Calculated properties

| formula | space group | case | functional | remark | result | experiment |
|---|---|---|---|---|---|---|
| hexagonal MoNbS₂Se₂ | P6̄m2 | neutral Se_Mo center, 24-atom host supercell | DFT (PBE) | - | density of electronic states g(E) within roughly 0.4 eV on either side of the Fermi level 0.567 states/eV per atom | - |
| (1 1 0) tetragonal Cl₃HRb₄ surface | P4/mmm | 6.5 Å thick film | DFT (PBEsol) | - | computed minimum direct energy gap 3.131 eV | - |
| orthorhombic B₂CoFe | Pmn2₁ | - | PET-OMat-S (machine-learned potential) | without LO-TO splitting | highest optical phonon frequency at Γ 731 1/cm | - |
| monoclinic MgO₂Zn | Pm | - | hybrid DFT (HSE06) | - | computed largest energy gap near the Fermi level 3.365 eV; computed gap between the highest occupied and lowest unoccupied levels 3.365 eV | MgO2Zn (alloy, P63mc): band gap 4.5 eV (film) |
| Mg2SnZn3S3Se3 | P31m | - | DFT (PBE) | - | volume per atom 24.7 Å3/atom | - |
| WMo3S8 | Pmm2 | Sb substituting for Mo (site 3 of 3), 1 in 6 | DFT-LDA | doubtful: it includes the strain energy of another functional's geometry | substitutional energy 5.91 eV | - |
| monoclinic AsAuP₂Se₇ | C2 | 2D form, layer count 1 | PBE+D3(BJ) | - | cleavage energy 0.34 J m-2 | - |
| D019 MoRh₃ | P6₃/mmc | - | DFT (PBE) | - | a-axis length 5.505 Å; unit-cell parameter c 4.373 Å | a = 5.456, c = 4.35 Å |
| ScBiSb2Te6 | - | sheet | DFT (r2SCAN) | doubtful | VBM depth below vacuum 5.08 eV | - |
| rocksalt HfN | - | neutral Va_Hf center, N-rich limit, 32-atom supercell | DFT (r2SCAN) | doubtful: it includes the strain energy of another functional's geometry | E_f -2.35 eV | - |
| trigonal Co₃Si₅Zn | P3m1 | - | DFT (PBE) | without LO-TO splitting | highest optical phonon frequency at Γ 352 1/cm | - |
| gamma-AlTi | - | - | DFT-LDA | - | density of electronic states g(E) within roughly 0.2 eV on either side of the Fermi level 0.924 states/eV per atom; mean Fermi speed 3.649 10⁵ m/s | - |